BiAgO2 in #39 / optB86b-vdW / ΔE_f -0.85 eV/atom
W4Ta2Er4TlRbO24 in #5 / PBE0 / ΔE_f -2.77 eV/atom
Ti6CN5 in #12 / r2SCAN meta-GGA / ΔE_f -1.81 eV/atom
Al4AgNa11F24 in #146 / r2SCAN meta-GGA / ΔE_f -3.30 eV/atom
Zn3CdTe4 in #215 / r2SCAN meta-GGA / ΔE_f -0.56 eV/atom
NbIrTi6O16 in #5 / r2SCAN+U / ΔE_f -2.99 eV/atom
Bi2S3 in #186 / r2SCAN+rVV10 / ΔE_f -0.42 eV/atom [experiment: Bi2S3 (Pnma): formation enthalpy = -143.1 kJ/mol (298 K, tabulated standard enthalpy of formation)]
Sn2Mg6Sr3Si3 in #176 / r2SCAN meta-GGA / ΔE_f -0.37 eV/atom